* NaLiSe in Pnma: r2SCAN+rVV10 magnetization M 0.00 μB per atom
* orthorhombic SiAs$_2$ in Pnnm, orthorhombic: r2SCAN+rVV10 mean atomic volume 18.9 Å3/atom; vs expt.: SiAs2 (Pa-3): volume 18.21 Å³/atom (diffraction)
* tetragonal SiO$_2$ in P$\bar{4}$2$_1$m, tetragonal, start: r²SCAN: G0W0 from r2SCAN smallest direct quasiparticle gap from G0W0 on top of r2SCAN 9.83 eV, energy difference between the lowest direct and fundamental quasiparticle gaps (G₀W₀, r²SCAN starting point) 0.00 eV; vs expt.: SiO2 (P42/mnm): optical gap 8.75 eV (single crystal, 290 K, optical absorption threshold)
* tetragonal Pd$_3$Pt$_2$In$_6$ intermetallic in P4/mmm, tetragonal: DFT-PBE magnetization M 0.00 μB per atom
* orthorhombic WCS in Pmmn, orthorhombic: the learned potential PET-MAD, at its own relaxed structure and not DFT's volume after relaxation with a machine-learning potential only 16.82 Å3/atom, formation energy after relaxation with a machine-learned potential only 0.208 eV/atom, energy above the convex hull after relaxation with a machine-learned potential alone 719 meV/atom
* monoclinic Na$_2$CN$_2$ in C2/m, monoclinic: DFT-HSE06 computed smallest valence-to-conduction band separation at the same k-point 4.46 eV, crystal density 2.18 g/cc, energy above the convex hull of competing phases -177 meV/atom
* orthorhombic lutetium rhodium selenide LuRhSe$_3$ in Pnma, orthorhombic: DFT-r2SCAN B$_0$ 87 GPa
* orthorhombic Fe$_5$Si$_2$P in Cmcm, orthorhombic: DFT-r2SCAN crystal density 6.79 g/cc, cohesive energy of the solid 4.75 eV/atom, density of states at the Fermi level 0.34 per eV per atom
* tetragonal potassium chromium vanadium chloride K$_2$CrVCl$_6$ in I4/m, tetragonal: r2SCAN+U max. atomic moment 3.45 μ_B, magnetization 0.00 T, energy of the lowest non-ferromagnetic order relative to the ferromagnetic state -3 meV per magnetic atom
* rhombohedral rubidium calcium yttrium selenide Rb$_3$CaY$_3$Se$_7$ in R3m, rhombohedral: r2SCAN+rVV10 magnetization M 0.00 μB per atom
* hexagonal Th$_3$RuPt$_2$Al$_3$ intermetallic in P$\bar{6}$2c, hexagonal: DFT-r2SCAN formation energy per atom -1.00 eV/atom
* cubic FeF$_3$ in Pm$\bar{3}$m, cubic: r2SCAN+U magnetization M 0.00 μB per atom